Crystal; Symmetry; Method; Remark; Result; experiment
CaMnO2; P42/mmc; r2SCAN+U; -; "largest local moment 4.25 Bohr magnetons; magnetic polarization J 0.00 T; energy of the lowest non-ferromagnetic order relative to the ferromagnetic state -24 meV per magnetic atom"; -
BaLaScTcO6; R3; r²SCAN; -; "largest local moment 1.65 Bohr magnetons; magnetic polarization J 0.00 T; energy of the lowest non-ferromagnetic order relative to the ferromagnetic state -31 meV per magnetic atom"; -
PdCrS2; R-3m; r²SCAN; -; "largest local moment 2.51 Bohr magnetons; magnetic polarization J 0.00 T; magnitude of the spin polarisation of the Fermi-level density of states 0.0 %; energy of the lowest non-ferromagnetic order relative to the ferromagnetic state -40.1 meV per magnetic atom"; -
Ni3CoO4; Pm-3m; r2SCAN+U; -; "largest local moment 2.58 Bohr magnetons; magnetic polarization J 0.00 T; energy of the lowest non-ferromagnetic order relative to the ferromagnetic state -98 meV per magnetic atom"; -
LiGdSiS4; I-4; r²SCAN; -; "largest local moment 6.99 Bohr magnetons; magnetic polarization J 0.00 T; energy of the lowest non-ferromagnetic order relative to the ferromagnetic state -2.7 meV per magnetic atom"; -
SrCaCr2O4; P4/mmm; r2SCAN+rVV10; -; "largest local moment 2.64 Bohr magnetons; magnetic polarization J 0.00 T; energy of the lowest non-ferromagnetic order relative to the ferromagnetic state -422 meV per magnetic atom"; -
Eu3SbN; Pm-3m; r²SCAN; -; "largest local moment 6.66 Bohr magnetons; magnetic polarization J 1.94 T; magnitude of the spin polarisation of the Fermi-level density of states 95 %; energy of the lowest non-ferromagnetic order relative to the ferromagnetic state 47 meV per magnetic atom"; -
U2Ni2In; P4/mbm; r²SCAN; -; "largest local moment 2.07 Bohr magnetons; magnetic polarization J 0.00 T; magnitude of the spin polarisation of the Fermi-level density of states 0.0 %; energy of the lowest non-ferromagnetic order relative to the ferromagnetic state -21 meV per magnetic atom"; -
Na5V2N2F10; P-1; r2SCAN+U; -; "largest local moment 1.67 Bohr magnetons; magnetic polarization J 0.04 T; energy of the lowest non-ferromagnetic order relative to the ferromagnetic state -108 meV per magnetic atom"; -
rubidium ferrate(VI); Pnma; r2SCAN+U; the magnetic order is undecided; "largest local moment 1.43 Bohr magnetons; magnetic polarization J 0.00 T; energy of the lowest non-ferromagnetic order relative to the ferromagnetic state 0.0 meV per magnetic atom"; -
Ca2CuO2Cl2; I4/mmm; r²SCAN; -; "largest local moment 0.50 Bohr magnetons; magnetic polarization J 0.00 T; energy of the lowest non-ferromagnetic order relative to the ferromagnetic state -84 meV per magnetic atom"; ordered moment 0.25 μB (for Cu, neutron diffraction)
AgHgF8; Imm2; PBE; -; "largest local moment 0.22 Bohr magnetons; magnetic polarization J 0.06 T; magnitude of the spin polarisation of the Fermi-level density of states 99 %; energy of the lowest non-ferromagnetic order relative to the ferromagnetic state 3 meV per magnetic atom"; -